D019 MoIr₃ (+1.5% biaxial strain in (0001), no Poisson relaxation) was studied in PBEsol (remark: without LO-TO splitting), where its highest phonon wavenumber at q = 0 (without LO–TO splitting) equals 213 cm^-1.

Ni₃Cu (P4/mmm) was studied in SevenNet-l3i5 (machine-learned potential) (remark: without LO-TO splitting), where its highest phonon wavenumber at q = 0 (without LO–TO splitting) equals 294 cm^-1.

Within PBEsol, Al₅As₃Sb₂ (R3m) (lattice fixed to that of Ga₅As₃Sb₂) (remark: without LO-TO splitting) is found to have a highest phonon wavenumber at q = 0 (without LO–TO splitting) of 376 cm^-1.

Within MACE-MPA-0 (machine-learned potential), PtSi₂ (Pnnm) (remark: without LO-TO splitting) is found to have a highest phonon wavenumber at q = 0 (without LO–TO splitting) of 419 cm^-1.

Within r2SCAN, MgZn4Se2Te3 (R3m) (remark: without LO-TO splitting) is found to have a highest phonon wavenumber at q = 0 (without LO–TO splitting) of 304 cm^-1.

Within r2SCAN, Al3BP4 (R3m) (remark: without LO-TO splitting) is found to have a highest phonon wavenumber at q = 0 (without LO–TO splitting) of 710 cm^-1.

Within PBEsol, Ba₂Mn₂FeCoP₄ (C222) (under 3 GPa pressure) (remark: without LO-TO splitting) is found to have a highest phonon wavenumber at q = 0 (without LO–TO splitting) of 447 cm^-1.

Within PBEsol, MgGa₂GeN₄ (Pm) (remark: without LO-TO splitting) is found to have a highest phonon wavenumber at q = 0 (without LO–TO splitting) of 797 cm^-1.

CsRbK₂CuAs₂ (R3m) was studied in r2SCAN (remark: without LO-TO splitting), where its highest phonon wavenumber at q = 0 (without LO–TO splitting) equals 324 cm^-1.

Within r²SCAN+rVV10, Pb₅SnS₅Te (P3m1) (-3% biaxial strain in (11-20), no Poisson relaxation) (remark: without LO-TO splitting) is found to have a highest phonon wavenumber at q = 0 (without LO–TO splitting) of 254 cm^-1.

Rb₂GeF₂Cl₄ (I4/mmm) was studied in r²SCAN+D3(BJ)-ATM (remark: without LO-TO splitting), where its highest phonon wavenumber at q = 0 (without LO–TO splitting) equals 606 cm^-1.

ZrSnSSe₃ (P3m1) (under 0.5 GPa pressure) was studied in PET-MAD-S 1.6+D3(BJ) (machine-learned potential) (remark: without LO-TO splitting), where its highest phonon wavenumber at q = 0 (without LO–TO splitting) equals 304 cm^-1.

CaInN (P4/nmm) was studied in HSE06 (remark: without LO-TO splitting), where its highest phonon wavenumber at q = 0 (without LO–TO splitting) equals 659 cm^-1.

Within r²SCAN+rVV10, ruthenium tetracarbonyl (Ibam) (remark: without LO-TO splitting) is found to have a highest phonon wavenumber at q = 0 (without LO–TO splitting) of 2178 cm^-1.

Within PBEsol, YHOSe (P2₁/m) (-3% (001) biaxial strain) (remark: without LO-TO splitting) is found to have a highest phonon wavenumber at q = 0 (without LO–TO splitting) of 3455 cm^-1.

Na₂Rh (Fm-3m) was studied in HSE06 (remark: doubtful: the run may have ended in a false, metastable or unconverged electronic or spin state; without LO-TO splitting), where its highest phonon wavenumber at q = 0 (without LO–TO splitting) equals 120 cm^-1.

Within HSE12, CaGa₃Al₄ (P4/mmm) (remark: without LO-TO splitting) is found to have a highest phonon wavenumber at q = 0 (without LO–TO splitting) of 325 cm^-1.

MgAg₂Al₂ (C2/m) (+3.6% biaxial strain in (001), no Poisson relaxation) was studied in PET-MAD-S 1.6 (machine-learned potential) (remark: without LO-TO splitting), where its highest phonon wavenumber at q = 0 (without LO–TO splitting) equals 288 cm^-1.

Al₂GeO₅ (Cmcm) was studied in PET-MAD-S 1.6+D3(BJ) (machine-learned potential) (remark: without LO-TO splitting), where its highest phonon wavenumber at q = 0 (without LO–TO splitting) equals 919 cm^-1.

Within optB88-vdW, tellurium (P3₁21) (+1.5% shear, axes [0001] and [1-100]) (remark: without LO-TO splitting) is found to have a highest phonon wavenumber at q = 0 (without LO–TO splitting) of 127 cm^-1. Measurements on unstrained Te (P3221) find a highest zone-centre phonon of 141 cm⁻¹ (Raman at room temperature).

AgAu₃Br₃I (Cm) was studied in PBEsol (remark: without LO-TO splitting), where its highest phonon wavenumber at q = 0 (without LO–TO splitting) equals 229 cm^-1.

NiPt₂Au₉ (C2/m) (-1.5% (001) biaxial strain) was studied in PBEsol (remark: without LO-TO splitting), where its highest phonon wavenumber at q = 0 (without LO–TO splitting) equals 179 cm^-1.

Within rVV10, InSc3SeTe5 (R3m) (remark: without LO-TO splitting) is found to have a highest phonon wavenumber at q = 0 (without LO–TO splitting) of 239 cm^-1.

Within PBEsol, PtGaSi (F-43m) (remark: without LO-TO splitting) is found to have a highest phonon wavenumber at q = 0 (without LO–TO splitting) of 235 cm^-1.